HgSbS₃ in P1̄
functional: MACE-MPA-0+D3(BJ) (machine-learned potential)
volume: 25.2 Å^3/atom

TiTaC in Imma
functional: PET-OMAD-S (machine-learned potential)
volume: 13.4 Å^3/atom

NaKCl₂ in P4/mmm
functional: GGA-PBE
volume: 28.5 Å^3/atom

B1 rubidium fluoride
functional: LAK
volume: 22.1 Å^3/atom
expt.: volume 22.43 Å³/atom (diffraction)

TiGeSi in C2/c
functional: LDA
volume: 14.4 Å^3/atom

AlOCl (aluminum oxide chloride) in Pmmn
functional: LDA
volume: 14.2 Å^3/atom
expt.: volume 16.71 Å³/atom (diffraction)

InAlPAs in Pm
functional: PET-OMat-S+D3(BJ) (machine-learned potential)
volume: 24.1 Å^3/atom

Na₄Fe₂ZnCdAs₄ in I4̄2m
functional: MACE-MPA-0 (machine-learned potential)
remark: not the ground state
volume: 20.4 Å^3/atom